Calculated properties

Task: estimate the SG4 result for Ca2RhAgN (space group P4/mmm).
Answer: volume per atom 18.7 Å3/atom

Q: What does DFT-PBEsol give for Pb4SSeTe2 (space group R-3m)?
A: The electron effective mass m* is 0.12 m_e.

Q: What does DFT (LDA) give for Fe$_{5}$S$_{4}$ (space group I4/m, no. 87) (remark: doubtful: it includes the strain energy of another functional's geometry)?
A: The heat of formation is -0.28 eV/atom.

Q: What does DFT-PBEsol give for Sn3Ge4C (space group P3m1) (+2% uniaxial strain along [0001]) (remark: doubtful)?
A: The density of states within about 0.2 eV of the Fermi energy is 0.166 states/eV per atom.

Task: estimate the DFT-r2SCAN result for Nb$_{3}$Au$_{2}$ (space group I4/mmm, no. 139).
Answer: volume per atom 17.7 Å3/atom
Experiment gives it a volume of 17.34 Å³/atom (diffraction).

Task: estimate the DFT-HSE06 result for ordered Cd$_{0.5}$Hg$_{0.5}$S (space group R3m, no. 160) (P = 4.5 GPa).
Answer: a 4.088 Å, lattice parameter c 39.97 Å, ρ 6.495 g/cm^3, average nearest-neighbor distance 2.500 Å, shortest Cd–X distance (X in the first shell) 2.495 Å and maximum distance from Cd to its first-shell neighbors 2.498 Å

Task: estimate the DFT-HSE06 result for YAuIn$_{5}$ (space group P4/mmm, no. 123).
Answer: computed band gap E$_{g}$ 0.00 eV

Task: estimate the DFT-PBEsol result for LaYTa$_{2}$O$_{8}$ (space group P2, no. 3).
Answer: volume per atom 12.8 Å3/atom

Task: estimate the HISS+SOC result for Ga$_{5}$N$_{4}$P (space group Imm2, no. 44).
Answer: computed band gap E$_{g}$ 1.27 eV

Q: What does DFT-PBEsol give for La2GaCu3O6 (space group C2/m) (remark: doubtful: it relaxed to a cell whose proportions differ from the given one's by over 8%)?
A: The mean high-frequency relative permittivity is 5.501 and the directionally averaged long-wavelength refractive index is 2.345.

Q: What does PET-MAD-S 1.6 (machine-learned potential) give for Ag$_{2}$HgSnS$_{3}$Se (space group Cm, no. 8)?
A: The heat of formation is -0.31 eV/atom.

Q: What does rVV10 give for MgV2I6 (space group C2/m)?
A: The volume per atom is 33.1 Å3/atom.

Q: What does r2SCAN+rVV10 give for Pd$_{2}$NiSn (space group Fm$\bar{3}$m, no. 225)?
A: The density of states within about 0.2 eV of the Fermi energy is 0.550 states/eV per atom and the average Fermi velocity is 6.293 10⁵ m/s.

Q: What does DFT-HSE06 give for Al1 Ga2 In1 P4 (space group Pmm2, No. 25)?
A: The volume per atom is 21.6 Å3/atom.

Q: What does DFT-r2SCAN give for MgGa$_{2}$SiP$_{4}$ (space group I$\bar{4}$2m, no. 121) (at the lattice parameters of MgGa$_{2}$SiAs$_{4}$) (remark: without LO-TO splitting)?
A: The highest-frequency Γ mode without LO–TO splitting is 405 1/cm.

Q: What does r2SCAN+D3(BJ)-ATM give for CaAuAg$_{3}$ (space group I4mm, no. 107)?
A: The volume per atom is 21.1 Å3/atom.

Q: What does DFT-r2SCAN give for Rb$_{2}$MgI$_{4}$ (space group I4/mmm, no. 139)?
A: The volume per atom is 44.0 Å3/atom.

Task: estimate the r2SCAN+D3(BJ) result for YTeBr (space group Pmmn).
Answer: volume per atom 34.8 Å3/atom

Task: estimate the DFT-PBEsol result for SnHfSi$_{2}$O$_{8}$ (space group P2/m, no. 10).
Answer: heat of formation -2.62 eV/atom

Q: What does DFT-HSE06 give for Fe$_{3}$Zn (space group P4/mmm, no. 123)?
A: The computed band gap E$_{g}$ is 0.00 eV.

Task: estimate the DFT-r2SCAN result for platinum diselenide (space group Pnnm, no. 58).
Answer: density of states within about 0.2 eV of the Fermi energy 0.495 states/eV per atom, orientationally averaged unscreened plasma frequency 2.758 eV and orientationally averaged ρλ figure of merit 26.09 10⁻¹⁶ Ω m²
Experimentally, PtSe2 (P-3m1) has a plasma energy of 1.09 eV (in the basal plane, at 10 K, from infrared reflectivity, on a single crystal).

Q: What does HISS give for Pt3Pd2Cu (space group P-3m1)?
A: The computed band gap E$_{g}$ is 0.00 eV.

Task: estimate the DFT-PBEsol result for Nb3VC2N2 (space group R-3m).
Answer: density of states within about 0.2 eV of the Fermi energy 0.542 states/eV per atom, Hill-averaged shear modulus G$_{H}$ 185.7 GPa, VRH-averaged elastic modulus E 467.6 GPa, stiffness matrix element C11 562.2 GPa, stiffness matrix element C12 188.2 GPa and stiffness matrix element C13 224.6 GPa

Q: What does DFT-r2SCAN give for CaCuO2 (space group P4/mmm) (+1.5% uniaxial strain along [110])?
A: The lowest zone-center optical phonon frequency (negative if imaginary) is 142.9 1/cm.